Calculated properties

Compound  Space group  System  Functional  Mean atomic volume [Å³/atom]  observed
triclinic RhVO₄  P-1  -  r2SCAN meta-GGA  9.9  -
orthorhombic NiRu₃Os₂Ir₂  Cmmm  -  GGA-PBE  13.8  -
orthorhombic SrSiO₃  Pbcm  -  r2SCAN+rVV10  12.5  SrSiO3 (C2/c): volume = 14.92 Å³/atom (293 K, diffraction)
W4FeSi2B  I4/mcm  -  r2SCAN meta-GGA  12.9  -
tetragonal Cs₂RbI₃  I4/mmm  -  r2SCAN meta-GGA  56.4  -
orthorhombic Lu₄NiGa  Imm2  no spin  r2SCAN meta-GGA  22.9  -
orthorhombic CaPtO₂(OH)₂  Fdd2  no spin  r2SCAN+rVV10  9.6  -
rhombohedral Y₅CAs₃  R3m  no spin  r2SCAN meta-GGA  24.4  -
cubic GdScF₆  Fm-3m  -  r2SCAN meta-GGA  19.0  -
TiOI  Pmmn  -  r2SCAN+U+rVV10  21.6  -
KCr4O8  I4/m  -  GGA-PBEsol  10.6  -
tetragonal ZnAl₂SnN₄  I-42m  -  r2SCAN meta-GGA  11.8  -